First-principles data

Experimentally, Cu (Fm-3m) has a mean surface energy of 1.78 J/m². We ran PBE+D3 on Cu (110) (14.2 Å thick film) (remark: doubtful: it includes the strain energy of another functional's geometry) and found that its surface energy is 2.33 J/m². When the (110) surface of Sn2S3Se (space group Imm2) (5.2 Å film) is calculated with PBE+D3(BJ), the electron affinity is 4.58 eV. When vacancy-ordered double perovskite Cs2HfCl6 is calculated with PBE (remark: doubtful: it includes the strain energy of another functional's geometry), the formation energy is -2.05 eV per atom. We ran PBE+D3(BJ) on C replacing As (site 2 of 5) in trigonal In3Ga3PAs5 (space group P3m1, #156) (doped with 6.67% carbon) (remark: doubtful) and found that its net spin moment of the cell is 0.001 μB and its largest spin moment on one atom is 0.000 μB. When the (10-10) surface of TaNbC2 (space group P-3m1) (10.8 Å film) is calculated with SevenNet-0 (machine-learned potential), the surface energy is 2.09 J/m². When neutral interstitial F in tetragonal ordered Mg0.5Zn0.5O (space group P4/mmm, #123) (supercell of 32 atoms) is calculated with WC, the net spin moment of the cell is 1 μB and the largest spin moment on one atom is 0.565 μB. When monoclinic ordered Cd0.2Mg0.8O (space group Cm, #8) is calculated with PBE, the mean electron effective mass is 0.32 electron masses. We ran HSE06 on triclinic Hf4TiSnS12 (space group P-1, #2) and found that its theoretical band gap is 1.15 eV. When the (110) surface of IrCoCdSi (space group P4mm) (8.0 Å film) is calculated with r2SCAN (remark: doubtful), the work function is 4.65 eV. When Nb replacing Ta in trigonal TaWS3Se (space group P3m1, #156) (1 out of 4) is calculated with PBE+D3(BJ), the lattice constant a is 3.255 Å, the lattice constant c is 12.22 Å, the mean distance from the doped site to its 6 nearest neighbours is 2.510 Å and the change in volume per atom is -0.156 %. When a neutral native Ti interstitial in hexagonal Ti4HgPbC2 (space group P-6m2, #187) (relative to the pure elements, supercell of 32 atoms) is calculated with MACE-MPA-0 (machine-learned potential), the formation energy is 3.66 eV. We ran PBE on Zn replacing Pt in hexagonal Pt2Si3 (space group P63/mmc, #194) (1 out of 12) and found that its density of states within about 0.4 eV of the Fermi level is 0.302 states/eV per atom. We ran PBE on trigonal MnNbP2 (space group P-3m1, #164) and found that its lattice constant a is 3.317 Å, its lattice constant c is 6.064 Å, its density is 6.029 g/cm³, its mean distance to the nearest neighbour is 2.396 Å and its mean distance from Nb to its 6 nearest neighbours is 2.547 Å. When a neutral B interstitial in B6P (space group R-3m) (28-atom cell, P-rich) is calculated with RPBE (remark: doubtful: it includes the strain energy of another functional's geometry), the formation energy is 5.49 eV. When trigonal Cd6S3TeSe2 (space group P31m, #157) is calculated with PBE, the density is 5.072 g/cm³, the mean distance to the nearest neighbour is 2.614 Å, the lattice constant a is 7.506 Å, the lattice constant c is 7.087 Å, the mean distance from Se to its 4 nearest neighbours is 2.661 Å and the mean distance from Te to its 4 nearest neighbours is 2.820 Å. We ran PBE on a (110) film of GaSb (about 13 Å thick) and found that its electron affinity is 4.08 eV. In the lab, bulk SiC (3C, F-43m) shows a smallest direct gap of 6.0 eV (298 K). When 4H-SiC (10-10) (space group P63mc, #186) (H-terminated 10.7 Å slab) is calculated with PBE, the theoretical smallest direct gap is 2.561 eV. When the (001) surface of HfPdSi (space group Pnma) (7.5 Å film) is calculated with r2SCAN, the mean distance to the nearest neighbour is 2.555 Å, the distance between the film's outermost nuclei is 6.098 Å and the shortest distance between two atoms is 2.462 Å. When TaWMo2P4 (space group Amm2) is calculated with r2SCAN, the formation energy is -0.69 eV per atom. When bulk Si3N4 (c (cubic), Fd-3m) is measured, the band gap is 4.8 eV. When beta-Si3N4 (0001) (4.4 Å thick film) is calculated with HSEsol, the theoretical smallest direct gap is 2.553 eV. When Cr3Ga (Pm-3n) is measured, the formation enthalpy is -47.2 kJ/mol (powder, 298 K, direct synthesis calorimetry). We ran vdW-DF on cubic Cr3Ga (space group Pm-3n, #223) (remark: doubtful: it includes the strain energy of another functional's geometry) and found that its formation energy is 0.14 eV per atom. We ran r2SCAN on a neutral Sn monovacancy in cubic MgCu4Sn (space group F-43m, #216) (supercell of 24 atoms) and found that its mean outward shift of the defect site's first shell of neighbours is -0.050 Å and its largest shift of a host atom is 0.291 Å. When rhombohedral ordered Ga0.25Al0.75Sb (11-20) (space group R3m, #160) (8.7 Å thick film) is calculated with BLYP+D3, the ionization potential is 4.37 eV. We ran SevenNet-0 (machine-learned potential) on monoclinic CoNi2PdGe2Si2 (space group Pm, #6) and found that its shear modulus (Hill average) is 33.24 GPa, its Young's modulus (Hill average) is 92.26 GPa, its highest zone-centre vibration of the computed cell is 358.4 cm⁻¹ and its energy of mixing from CoNi3Ge2Si2 and CoPd3Ge2Si2 in the Pm structure is 14.19 meV/atom.